formula & symmetry & case & functional & remark & work function [eV] & measured \\
\hline
NiAl5(100) slab & No. 12 & 20.0 Å film & DFT (PBE) & - & 4.09 & - \\
Fe3Ga & - & (111) slab, about 8 Å thick & DFT (PBE) & - & 4.78 & - \\
2H graphite (C) & - & ultrathin sheet, 3 layers & r²SCAN+rVV10 & - & 4.30 & C (graphene monolayer, P63/mmc): work function 4.63 eV (monolayer, ultraviolet photoelectron spectroscopy) \\
Hf2CoNi3Si4 & Cm & (010) surface, 5.6 Å film & DFT (PBEsol) & doubtful: the cell's symmetry or starting geometry may have kept it from a lower structure & 4.66 & - \\
NiPt & R-3m & (11-20) surface, 4.0 Å film & DFT (PBEsol) & - & 5.00 & - \\
δ′-Ti2N(101) slab & - & 11.2 Å film & DFT (PBE) & - & 2.83 & - \\
LaSb2(110) slab & No. 64 & 8.9 Å film & DFT (PBEsol) & - & 3.61 & - \\
TiRh(11-20) slab & No. 187 & 7.1 Å film & WC & - & 4.02 & - \\
rutile VO2 & P42/mnm & (001) surface, 4.2 Å film & DFT (PBE) & - & 4.87 & VO2 (P21/c): work function 4.81 eV \\
TiMg(110) slab & No. 221 & 7.1 Å film & DFT (PBE) & - & 3.62 & - \\
HfN(10-10) slab & No. 194 & 10.9 Å film & DFT (PBEsol) & - & 3.80 & HfN (Fm-3m): work function 3.7 eV \\
Ti2WSi6(100) slab & No. 12 & 8.1 Å film & DFT (PBE) & - & 4.16 & - \\